Simulation summary

We ran HSE on Ba2IrO4 [I4/mmm] (+2% (001) biaxial strain) and found that its calculated band gap E_g is 0.00 eV. In experiments on Ba2IrO4 (I4/mmm), the band gap is 0.11 eV (film, 295 K, optical absorption edge).